DFT results

LDA predicts that a neutral vacant In site (VIn) (site 5 of 6) in trigonal In₆PAs₄Sb (P3m1) (cell size N_atoms = 36) (remark: doubtful) has a net spin magnetic moment per cell of 0.376 μ_B and a largest local spin magnetic moment μ_spin of 0.050 μ_B.

MACE-MPA-0 (machine-learned potential) gives a tetragonal Sr₆MgAg(100) slab (I4/mmm) (5.7 Å thick) an E_surf of 0.31 J/m².

PBEsol predicts that Ir2SbAsTe2 (P21) has a hole effective mass (harmonic mean over directions) of 0.294 m_0 and an excess enthalpy over a mechanical mixture of Pca21 IrAsTe and Pca21 IrSbTe of 22.42 meV per atom.

r²SCAN gives rhombohedral SrMg₂Zn₂In₂ (R3̄m) a length of lattice vector a of 4.628 angstrom, a c of 27.40 angstrom, a ρ_calc of 4.867 g/cm3, an average distance from each atom to its closest neighbor of 2.892 angstrom and a closest atom–atom distance of 2.672 angstrom.

PBEsol predicts that Ti5ZnSb2 (I4/mcm) has a mean atomic volume of 17.1 Å³ per atom.

HSE06 gives orthorhombic silicon mononitride (Pnnm) a computed energy band gap of 2.67 eV.

As measured, MgZn2O3 (alloy, P63mc) has a band gap of 3.99 eV (film, optical transmission). HSE12s predicts that a trigonal MgZn₂O₃(101̄0) slab (P3̄m1) (7.8 Å thick) has a computed energy band gap of 2.76 eV.

PBEsol gives the (110) surface of VO2 (Cmcm) (14.0 Å film) a magnetization M of 0.33 μB/atom.

r2SCAN+rVV10 gives Co substituting for Cu in SrCuO2 (Cmcm) (1 in 8) (remark: doubtful) an electronic DOS in a window of about ±0.4 eV centered on the Fermi energy of 0.175 states/eV per atom, a spin polarization near the Fermi level of -7.95 % and a net spin magnetic moment per cell of 1.93 μ_B.

SevenNet-l3i5 (machine-learned potential) gives a neutral vacant Mg site (VMg) in orthorhombic BaMgSi (Pnma) (relative to the pure elements, supercell of 24 atoms) an energy of formation of 1.17 eV.

PBEsol gives vanadium replacing Nb in a sheet of niobium disulfide (1-in-12 replacement) a workfunction of 5.40 eV.

PBEsol gives cubic scandium fluoride (Pm3̄m) (remark: doubtful) a hole effective mass (harmonic mean over directions) of 3.372 m_0.

r²SCAN gives tetragonal SrCuAs (P4/nmm) a computed energy band gap of 0.00 eV.

HSE06 gives a hexagonal CaCdPH(112̄0) slab (P6₃mc) (4.2 Å thick) an electron affinity (EA) of 2.31 eV.

HSE06 gives a neutral Sn self-interstitial (Snᵢ) in trigonal PdAg₅Sn₂ (P3m1) (relative to the pure elements, supercell of 32 atoms) (remark: doubtful: it includes the strain energy of another functional's geometry) an energy of formation of 3.41 eV.

PBEsol gives an orthorhombic In₂GaP₂Sb(010) slab (Imm2) (18.8 Å thick) an electron affinity (EA) of 4.02 eV.